Computed values

At the PBEsol level, Nb10Pb7 (P-31m) shows a lowest ω_opt(Γ) (< 0 if imaginary) of 44.83 cm-1. At the r2SCAN level, tetragonal CaO4W (uniaxial strain ε = -1.5% along [001]) shows a volume of 13.0 A^3/atom. In the lab, unstrained CaO4W (I41/a) shows a volume of 13.04 Å³/atom (298 K, diffraction). At the r2SCAN+D3(BJ) level, trigonal Al2GeMgO6 (P-3m1, #164) (-2.4% biaxial strain parallel to (0001)) shows a volume of 10.0 A^3/atom. At the PET-OMat-S (machine-learned potential) level, monoclinic ordered CdS0.2Se0.2Te0.6 (Cm, #8) shows a lowest ω_opt(Γ) (< 0 if imaginary) of 29.69 cm-1. At the r2SCAN level, rhombohedral calcium nickel bromide (CaNiBr6) (R-3, #148) shows a K0 of 27 GPa. According to PBEsol+D3(BJ), monoclinic C12H8AgN5O3 (C2, #5) has a hole conductivity effective mass (directional harmonic mean) of 3.528 m₀. According to HSE12, rhombohedral calcium osmium bismuth oxide (Ca2OsBiO6) (R-3, #148) (-1% biaxial strain parallel to (0001)) has a calculated electronic band gap of 2.12 eV. At the MS2 level, Fe6PtPd (Fm-3m) (+0.5% uniaxial strain along [001]) shows a DOS within ~0.2 eV of EF of 1.002 states/eV per atom, a spin polarisation near the Fermi level of -70.68 %, a maximum site-projected spin moment of 2.873 Bohr magnetons, a strain energy of -0.107 meV per atom and a uniaxial stress σ (positive in tension) of -1.083 GPa. According to PBEsol, orthorhombic lanthanum cobalt silicide (LaCoSi2) (Cmcm, #63) has a volume of 17.4 A^3/atom. According to PBE+U, monoclinic vanadium indium oxide (V3InO7) (P21/m, #11) has a volume of 12.3 A^3/atom. At the PBEsol+DMFT level, tetragonal Ba2CuF2O2 (I4/mmm, #139) shows a largest lasting magnetic moment of any d shell in the paramagnetic regime of 0.782 Bohr magnetons and a largest instantaneous d-shell magnetic moment of 0.911 Bohr magnetons. According to PBEsol, orthorhombic PtCu intermetallic (Pmmn, #59) has a K0 of 218 GPa. According to mTASK, orthorhombic SeTe3Ti (Ama2, #40) has a DOS within ~0.2 eV of EF of 0.123 states/eV per atom. At the optB88-vdW level, monoclinic C18H16S2 (P21/c, #14) (at 4.5 GPa) shows a conduction-band effective mass of 2.35 m₀. At the SevenNet-l3i5 (machine-learned potential) level, RuGe3O8 (Immm) shows a lowest ω_opt(Γ) (< 0 if imaginary) of 137.9 cm-1. At the vdW-DF2 level, tetragonal cesium gold iodide (Cs3Au2I) (P4/mmm, #123) shows a K0 of 12 GPa. At the r2SCAN level, trigonal ordered In0.5Ga0.5N (P-3m1, #164) (same cell size and shape as InAlN2) shows a hole conductivity effective mass (directional harmonic mean) of 0.616 m₀. At the r2SCAN+rVV10 level, rhombohedral Sb2SnTe4 (R-3m, #166) (at 3 GPa) shows a volume of 30.5 A^3/atom. Measurements on Sb2SnTe4 (R-3m) at ambient pressure find a volume of 31.94 Å³/atom (diffraction). According to HSE06, tetragonal ordered MnGa0.5Al0.5 (P4/mmm, #123) has a DOS within ~0.2 eV of EF of 0.339 states/eV per atom, a spin polarisation near the Fermi level of -45.33 % and a maximum site-projected spin moment of 3.512 Bohr magnetons. According to r2SCAN, C8H6N2O2Te4 (P-1) (-2% biaxial strain in the (010) plane) has a calculated electronic band gap of 0.00 eV. At the HSE06+D3 level, MgAl2S4 (R-3m) shows a volume of 20.6 A^3/atom. Experimentally, MgAl2S4 (Pnma) has a volume of 19.10 Å³/atom (diffraction). At the PET-MAD-S 1.6 (machine-learned potential) level, tetragonal LaAg2Sn2 intermetallic (I4/mmm, #139) (remark: without LO-TO splitting) shows a highest Γ-point phonon frequency of 189 cm-1. At the rev-vdW-DF2 level, tetragonal NbSeSi (P4/nmm, #129) (-0.8% biaxial strain parallel to (001)) shows a DOS within ~0.2 eV of EF of 0.450 states/eV per atom, a strain energy of 1.951 meV per atom and a mean in-plane stress (negative in compression) of -2.102 GPa. At the rVV10 level, rhombohedral C4Cl3CoO4Si (R3, #146) (at 1.5 GPa) (remark: doubtful) shows a hole conductivity effective mass (directional harmonic mean) of 7.979 m₀.